DFT results

trigonal Sn9Si2C in P3m1, uniaxial [1-100] strain of -1.6%
functional: PBEsol
N(E) within ~0.4 eV of EF: 0.235 states/eV per atom
energy relative to the unstrained structure: 1.145 meV per atom
applied uniaxial stress (σ > 0 for tension): -0.887 GPa

trigonal Sn3Pb2Si in P3m1, constrained to the Sn3Ge2Si lattice
functional: LDA
N(E) within ~0.4 eV of EF: 0.165 states/eV per atom

Al5GaPN2Sb3 in Cm
functional: PBEsol
N(E) within ~0.4 eV of EF: 0.140 states/eV per atom

rhombohedral Ni5CuSb2 in R3m, R3m site ordering, fraction of unlike pairs = 25%
functional: PBEsol
N(E) within ~0.4 eV of EF: 0.779 states/eV per atom
E_rel (reference: R-3m ordering, 100% unlike pairs): 94.86 meV per atom

orthorhombic Sc3Hf2TiIr6 in Cmmm
functional: BEEF-vdW
N(E) within ~0.4 eV of EF: 0.664 states/eV per atom

orthorhombic Co6Mg3Al2Si in Immm
functional: HSE06
N(E) within ~0.4 eV of EF: 0.206 states/eV per atom

Ru4PtNi in Pm
functional: HSE06
N(E) within ~0.4 eV of EF: 0.801 states/eV per atom

tetragonal PdAuAl2 in P4/mmm
functional: HSE06
N(E) within ~0.4 eV of EF: 0.190 states/eV per atom

tetragonal Ti2Rh2Co2ZnAl in P-4m2, P-4m2 site ordering, fraction of unlike pairs = 33%
functional: PBEsol
N(E) within ~0.4 eV of EF: 0.543 states/eV per atom
E_rel (reference: P-4m2 ordering, 100% unlike pairs): 51.57 meV per atom

Nb3Mo2Rh in Cmmm
functional: PBEsol
N(E) within ~0.4 eV of EF: 0.695 states/eV per atom

Lu3TiO in Pm-3m
functional: TM
N(E) within ~0.4 eV of EF: 1.068 states/eV per atom
spin polarization ratio near the Fermi energy: 2.39 %
maximum atom-resolved spin moment: 0.966 Bohr magnetons

LaWO4 in C2/c, +2% biaxial strain in the (010) plane, other dimensions held
functional: r2SCAN
N(E) within ~0.4 eV of EF: 0.447 states/eV per atom
energy relative to the unstrained structure: 11.13 meV per atom
average of the two in-plane principal stresses (tension taken as positive): 6.426 GPa

tetragonal Nb5Ge3 in I4/mcm, at 10 GPa
functional: BEEF-vdW
N(E) within ~0.4 eV of EF: 0.438 states/eV per atom

HgSnBi2 in Pm-3m
functional: r2SCAN
N(E) within ~0.4 eV of EF: 0.508 states/eV per atom
energy per atom referenced to the Fm-3m atomic arrangement: -5.155 meV per atom

pyrite-type SiP2
functional: TM
N(E) within ~0.4 eV of EF: 0.116 states/eV per atom

Ge2SbTe2Se in Pm
functional: HSE06
N(E) within ~0.4 eV of EF: 0.186 states/eV per atom

rhombohedral Ag5PdAl9 in R3, ε_biax = +2.4% in the (10-10) plane
functional: PBEsol
N(E) within ~0.4 eV of EF: 0.299 states/eV per atom
energy relative to the unstrained structure: 9.373 meV per atom
average of the two in-plane principal stresses (tension taken as positive): 3.440 GPa

WTi2IrO8 in Cmm2, -1.5% uniaxial strain along [001]
functional: PBEsol
N(E) within ~0.4 eV of EF: 0.174 states/eV per atom
energy relative to the unstrained structure: 2.113 meV per atom
applied uniaxial stress (σ > 0 for tension): -3.985 GPa

monoclinic Sn7Se6Te in C2/m, constrained to the Ge7Se6Te lattice
functional: r2SCAN
N(E) within ~0.4 eV of EF: 0.123 states/eV per atom

triclinic MgIn7La4Pt2Li2 in P1, biaxially strained by -1.5% in the (001) plane, cell otherwise fixed
functional: HSE06
N(E) within ~0.4 eV of EF: 0.504 states/eV per atom

trigonal MoSn3Te8 in P3m1
functional: LDA
remark: doubtful
N(E) within ~0.4 eV of EF: 0.709 states/eV per atom
maximum atom-resolved spin moment: 1.471 Bohr magnetons

triclinic V3Mn2ReCo3Pt3 in P-1
functional: optPBE-vdW
remark: doubtful
N(E) within ~0.4 eV of EF: 0.837 states/eV per atom
spin polarization ratio near the Fermi energy: -2.14 %
maximum atom-resolved spin moment: 2.134 Bohr magnetons

tetragonal Mg2Pt9Ru in P4/mmm
functional: r2SCAN
N(E) within ~0.4 eV of EF: 0.919 states/eV per atom
isotropic shear modulus μ (Hill approximation): 93.58 GPa
Young's modulus E in the Hill approximation: 247.1 GPa
elastic stiffness c11: 327.3 GPa
elastic stiffness c12: 182.1 GPa
elastic stiffness c13: 180.3 GPa

hexagonal ScV2B6 in P63/mmc
functional: AM05
N(E) within ~0.4 eV of EF: 0.300 states/eV per atom
E_rel (reference: P6/mmm ordering, 50% unlike pairs): -3.284 meV per atom

Ga3B5N6Sb2 in Pm
functional: BEEF-vdW
remark: doubtful: the cells may differ in a second way, such as a distortion that only some of them made, so their differences needn't come from the stated change
N(E) within ~0.4 eV of EF: 0.131 states/eV per atom

tetragonal Mn3Si4 in I4/mmm, spin-restricted
functional: WC
N(E) within ~0.4 eV of EF: 0.629 states/eV per atom

triclinic C10H8Cl2AgI2N2 in P-1, ε_biax = -2.4% in the (001) plane
functional: r2SCAN+D3(BJ)
N(E) within ~0.4 eV of EF: 0.110 states/eV per atom
energy relative to the unstrained structure: 1.270 meV per atom
average of the two in-plane principal stresses (tension taken as positive): -0.697 GPa

rhombohedral In6C3N2 in R-3m
functional: PBEsol
N(E) within ~0.4 eV of EF: 0.115 states/eV per atom
isotropic shear modulus μ (Hill approximation): 49.55 GPa
Young's modulus E in the Hill approximation: 129.6 GPa
elastic stiffness c11: 189.7 GPa
elastic stiffness c12: 100.1 GPa
elastic stiffness c13: 63.08 GPa

orthorhombic Ni2SbAsO8 in Imm2
functional: LDA
N(E) within ~0.4 eV of EF: 0.330 states/eV per atom
spin polarization ratio near the Fermi energy: -13.52 %
maximum atom-resolved spin moment: 0.755 Bohr magnetons

tetragonal UCu2Si2 in I4/mmm
functional: rVV10
N(E) within ~0.4 eV of EF: 1.042 states/eV per atom
maximum atom-resolved spin moment: 2.100 Bohr magnetons
experiment: ordered moment = 2 μB (for U, neutron powder diffraction)

TiMo2TaS8 in P-6m2, +0.8% uniaxial strain along [1-100]
functional: GFN1-xTB (tight binding)
remark: doubtful: it relaxed to a cell whose proportions differ from the given one's by over 8%
N(E) within ~0.4 eV of EF: 0.462 states/eV per atom
energy relative to the unstrained structure: 0.456 meV per atom
applied uniaxial stress (σ > 0 for tension): 0.962 GPa

triclinic Ba4Cu2Au in P1, P1 ordering
functional: BEEF-vdW
N(E) within ~0.4 eV of EF: 0.829 states/eV per atom